omega-titanium | GFN1-xTB (tight binding) | lowest optical phonon frequency at Γ (imaginary shown as negative): -48.73 cm⁻¹
rock-salt hafnium nitride in Fm-3m, No. 225 | DFT (PBEsol) | D_calc: 14.12 g/cm3 | mean nearest-neighbour distance: 2.245 Å | a-axis length: 4.490 Å | mean distance between the nitrogen site and the 6 closest atoms: 2.245 Å; vs expt.: density = 13.8 g/cm³ (NaCl type, X-ray density), a = 4.525 Å
Cu3TeS3Cl in R3m, +1.6% biaxial strain in the (0001) plane, other dimensions held | DFT (PBE) | theoretical band-gap energy: 0.6 eV
orthorhombic ordered GaP0.25As0.75 in Amm2, No. 38 | GFN1-xTB (tight binding) | Hill-averaged shear modulus GH: 30.28 GPa | E_Hill: 77.75 GPa | Hill-averaged Poisson ratio: 0.284 | empirical Vickers hardness estimate: 4.572 GPa | longitudinal sound speed in the polycrystalline material: 4.622 km s⁻¹ | shear sound speed (polycrystalline): 2.538 km s⁻¹
filled skutterudite LaOs4P12 | DFT (PBE) | E_f: -0.6 eV atom⁻¹
cubic hafnium vanadium nitride (Hf3VN4) in Pm-3m, No. 221, on the lattice of Hf3TiN4 | DFT (PBEsol) (remark: doubtful: the run may have ended in a false, metastable or unconverged electronic or spin state) | magnetic moment per atom: 0.0 μB/atom
rhombohedral lead titanium tin oxide (PbTi2SnO6) in R32, No. 155 | r2SCAN meta-GGA | harmonic average of the effective mass of holes over crystal directions: 0.512 m_e
orthorhombic intermetallic ZnBi in Pbca, No. 61, -0.8% biaxial strain in the (001) plane | DFT-LDA | density of states N(E) averaged over approximately EF ± 0.4 eV: 0.133 states/eV per atom
cubic potassium lutetium iodide (K3LuI6) in Fm-3m, No. 225 | r2SCAN+rVV10 (remark: doubtful) | harmonic average of the effective mass of holes over crystal directions: 1.311 m_e
Mo6AlSi in Pm-3 | DFT-LDA | V/N: 14 Å³ per atom
hexagonal ordered SnS0.5Se1.5 in P-6m2, No. 187 | HSEsol | theoretical band-gap energy: 0.0 eV
cubic strontium palladium tungsten oxide (Sr2PdWO6) in Fm-3m, No. 225 | r2SCAN meta-GGA | V/N: 13 Å³ per atom
orthorhombic As2 Ni1 O7 Rb2 in P21212, No. 18 | r2SCAN meta-GGA | magnetic moment per atom: 0.2 μB/atom
monoclinic Bi1 K1 P2 Se6 in P21, No. 4 | DFT (PBE) | V/N: 29 Å³ per atom; vs expt.: volume = 27.13 Å³/atom (diffraction)
rhombohedral ordered Mg0.5Zn0.5O in R-3m, No. 166 | PET-OMAD-S+D3(BJ) (machine-learned potential) | energy per atom referenced to the P4/mmm structure: 7.03 meV/atom
hexagonal InTe (indium monotelluride) in P-6m2, No. 187, -1.5% biaxial strain in the (0001) plane | PBE+D4 (remark: doubtful) | CBM effective mass: 0.07 m_e; vs expt.: unstrained InTe (tetragonal, I4/mcm): electron mass = 0.09 m_e
orthorhombic Al1 B1 P2 in Amm2, No. 38 | PET-OMAD-S (machine-learned potential) (remark: doubtful: it includes the strain energy of another functional's geometry) | E_f: 0.2 eV atom⁻¹
tetragonal ordered Nb0.5Ta0.5Si in P4/mmm, No. 123 | PET-MAD-S 1.6 (machine-learned potential) | bulk elastic modulus: 152 GPa
Co2NiSi6 in I4/mmm | optB88-vdW (remark: without LO-TO splitting) | highest Γ-point phonon frequency: 389 cm⁻¹
orthorhombic C1 N2 Ta3 in Imm2, No. 44, +3% biaxial strain in the (001) plane | DFT (PBEsol) | V/N: 12 Å³ per atom
monoclinic sodium copper fluoride (Na2CuF4) in P21/c, No. 14, +1.5% biaxial strain in the (100) plane | DFT (PBEsol) | maximum site-projected spin moment: 0.694 Bohr magnetons | strain energy Es: 0.959 meV/atom | mean in-plane stress σ∥ (positive = tensile): 1.234 GPa
triclinic copper manganese oxide (CuMnO2) in P-1, No. 2, at 4.5 GPa | HSE03 | magnetic moment per atom: 0.0 μB/atom
Mg6SeSTe4 in C222 | r2SCAN meta-GGA | V/N: 30 Å³ per atom
orthorhombic hafnium zirconium niobium oxide (Hf2ZrNbO8) in C222, No. 21 | LAK | density of states N(E) averaged over approximately EF ± 0.4 eV: 0.462 states/eV per atom